Calculated properties

crystal & space group & system & functional & remark & calculated band gap [eV] & experiment \\
\hline
Zn35SnTe36 & P3m1 & - & hybrid DFT (HSE06) & - & 1.32 & - \\
Sr$_{4}$Co$_{3}$O$_{10}$ & P2$_{1}$/c & - & hybrid DFT (HSE06) & - & 2.50 & - \\
Cu$_{16}$Cd$_{8}$Si$_{7}$PoTe$_{32}$ & P$\bar{4}$2m & - & HSEsol & - & 1.03 & - \\
Dy$_{2}$O$_{2}$(O$_{2}$) & C2/m & - & hybrid DFT (HSE06) & 4f levels left out & 5.66 & - \\
YCuSe$_{2}$ & Pnma & - & DD-r2SCANH with spin-orbit coupling & - & 2.26 & - \\
SrCa$_{3}$Cd$_{2}$O$_{6}$ & C2/m & - & hybrid DFT (HSE06) & - & 3.76 & - \\
MnCo$_{2}$NiAl$_{4}$ & R$\bar{3}$m & - & DFT (r2SCAN) & - & 0.00 & - \\
Li8Cd4InSn2SbTe16 & Pm & - & hybrid DFT (HSE06) & - & 0.82 & - \\
LiGdHg$_{22}$Cd$_{8}$S$_{32}$ & P$\bar{4}$2m & - & DFT (r2SCAN) & - & 0.46 & - \\
AuTi$_{3}$N$_{2}$ & P6$_{3}$/mmc & - & DFT (r2SCAN) & - & 0.00 & - \\
Zn3WN4 & Pmn21 & - & r2SCAN+rVV10 & - & 2.98 & band gap 4.0 eV (powder, diffuse reflectance) \\
CuGa$_{2}$Ge$_{4}$O$_{12}$ & C2 & - & r2SCAN+U+rVV10 & - & 2.42 & - \\
Cu$_{2}$Zn$_{5}$BeAl$_{2}$Se$_{4}$S$_{6}$ & C222 & - & hybrid DFT (HSE06) & - & 2.87 & - \\
HfGeSe$_{3}$ & Pnma & - & hybrid DFT (HSE06) & - & 1.31 & - \\
TlCa$_{15}$YSi$_{7}$O$_{32}$ & Pm & nonmagnetic calculation & PBE0 & - & 5.37 & - \\
AlSbO$_{4}$ & I4$_{1}$md & - & r2SCAN+rVV10 & - & 2.39 & - \\
NaSbSe$_{2}$ & R$\bar{3}$m & - & DD-r2SCANH with spin-orbit coupling & - & 1.20 & NaSbSe2 (Fm-3m): band gap 1.3 eV (298 K, approximate) \\
CsMgWN$_{3}$ & C222$_{1}$ & - & DFT (r2SCAN) & - & 1.43 & - \\
Ga$_{5}$AlSb$_{5}$As & P3m1 & - & hybrid DFT (HSE06) & - & 0.54 & - \\
CaMg$_{2}$SbI$_{3}$ & P$\bar{3}$m1 & - & hybrid DFT (HSE06) & - & 1.73 & - \\
CsK$_{3}$Sn$_{2}$Cl$_{8}$ & P1 & - & hybrid DFT (HSE06) & - & 3.85 & - \\
LuTi$_{2}$Ni$_{4}$Pd$_{5}$ & P4/mmm & - & DFT (r2SCAN) & - & 0.00 & - \\
Ca$_{3}$CdZnAs$_{2}$Se$_{2}$ & R3m & - & DD-RSH-CAM with spin-orbit coupling & - & 1.85 & - \\
ZnSb2O6 & P42/mnm & - & hybrid DFT (HSE06) & - & 2.85 & optical gap 3.38 eV (the weak onset of a forbidden direct transition, at an unstated temperature, from a Tauc plot, on a single crystal) \\
Pb$_{15}$TiO$_{17}$ & Pmm2 & - & hybrid DFT (HSE06) & - & 1.93 & - \\
Ca$_{3}$Dy$_{2}$O$_{6}$ & C2/m & - & hybrid DFT (HSE06) & 4f levels left out & 5.47 & - \\
PbLu$_{15}$Ti$_{16}$O$_{56}$ & Cm & - & hybrid DFT (HSE06) & - & 2.09 & - \\
Lu$_{2}$Zr$_{2}$O$_{7}$ & C2/m & - & hybrid DFT (HSE06) & - & 5.82 & - \\
LiSc$_{12}$(NH)(NH$_{2}$)$_{5}$F$_{30}$ & P1 & - & DFT (r2SCAN) & - & 3.63 & - \\
ZnSiS$_{3}$ & P$\bar{1}$ & - & hybrid DFT (HSE06) & - & 3.98 & - \\
Ti$_{16}$Ge$_{8}$O$_{47}$Se & P1 & nonmagnetic calculation & hybrid DFT (HSE06) & - & 3.84 & - \\
Hf$_{4}$Si$_{3}$As$_{5}$ & Pm & - & DFT (r2SCAN) & - & 0.00 & - \\